Compound  Symmetry  Case  experiment  Method  Remark  Result
W<sub>5</sub>B<sub>21</sub>  P6<sub>3</sub>/m  -  -  LAK  -  modulus of elasticity in shear (isotropic) 258 GPa; isotropic modulus of elasticity E 596 GPa; isotropic Poisson's ratio 0.156
VMoO5  P4/n  -  -  r2SCAN+D3  D3 may have made this false  formation energy from the elements -2.31 eV per atom
D022 tantalum trialuminide  -  -  volume 15.75 Å³/atom (293 K, diffraction)  RPBE  -  volume per atom 16.2 Å³ per atom
KCu<sub>3</sub>S<sub>2</sub>  C2/m  -  band gap 1.46 eV (powder, UV-vis absorption)  vdW-DF-cx  -  calculated lowest direct bandgap 0.57 eV
titanium monoboride  Pnma  -  volume 10.67 Å³/atom (diffraction)  r2SCAN+D4  -  volume per atom 10.5 Å³ per atom
niobium nitride  Fm-3m  -  NbN (ε, hexagonal, P63/mmc): formation enthalpy -234 kJ/mol, or -1.21 eV/atom  r2SCAN+D4  -  formation energy from the elements -1.19 eV per atom
In  I4/mmm  -  volume 26.14 Å³/atom (diffraction)  r2SCAN+rVV10  -  volume per atom 25.6 Å³ per atom
stibnite Sb2S3  Pnma  -  -  DFT (LDA)  the highest polar mode's  frequency of the q = 0 transverse optical mode 323 cm^-1
matlockite-type lead fluorobromide  -  -  -  PBE+D3  -  single-crystal elastic constant C33 45.5 GPa; single-crystal elastic constant C44 19.7 GPa; single-crystal elastic constant C66 29.2 GPa
beta-NaFeO2-type lithium thioindate  -  with r2SCAN cell and atomic positions  band gap 3.57 eV (orthorhombic, direct)  evGW0  -  calculated lowest direct bandgap 4.10 eV
β-silver telluride  -  -  a = 8.162, b = 4.467, c = 8.973 Å (monoclinic beta phase, P21/c setting, on the paper's own axes)  DFT-PBEsol  -  lattice parameter a 7.843 Å; b 4.401 Å; unit-cell parameter c 8.998 Å; β angle 122.53 degrees
zinc-blende CdTe  F-43m  -  formation enthalpy -100 kJ/mol (zincblende)  HSE06+D3  -  formation energy from the elements -0.47 eV per atom